Calculated properties

crystal & symmetry & system & method & remark & ω_max(Γ) [1/cm] & experimental value \\
\hline
Th₂NAsO & P3m1 & +1% biaxial strain in the (0001) plane & PBEsol & without LO-TO splitting & 487 & - \\
NaSnIrH₆ & P3m1 & on the lattice of NaPbIrH6 & r2SCAN & without LO-TO splitting & 2052 & - \\
ScMoSnN & P3̄m1 & - & HSE06 & without LO-TO splitting & 485 & - \\
AgPt₂Si & C2/m & - & MACE-MPA-0 (machine-learned potential) & without LO-TO splitting & 360 & - \\
In₂NAs & P3m1 & - & PET-OMat-S (machine-learned potential) & without LO-TO splitting & 488 & - \\
Nb2C & P-3m1 & -3.6% uniaxial strain along [0001] & HSE06 & without LO-TO splitting & 655 & - \\
hexagonal La₂O₃ & P3̄m1 & - & PBEsol & without LO-TO splitting & 438 & highest zone-centre phonon 408 cm⁻¹ (single crystal, Raman spectroscopy) \\
BiSbTe2Br2 & Pm & - & HSE06+D3 & without LO-TO splitting & 183 & - \\
Ba2SrCl6 & P-62m & - & r2SCAN & without LO-TO splitting & 229 & - \\
rhombohedral S & R-3 & at 0.5 GPa & SevenNet-l3i5+D3(BJ) (machine-learned potential) & doubtful: it relaxed to a cell whose proportions differ from the given one's by over 8%; without LO-TO splitting & 487 & S (R-3) at ambient pressure: highest zone-centre phonon 471 cm⁻¹ (183 K, Raman) \\
Mn₂N & P6₃/mmc & at 4 GPa & HISS & without LO-TO splitting & 673 & - \\
HfTiNb₆ & Cmmm & - & PBEsol & without LO-TO splitting & 209 & - \\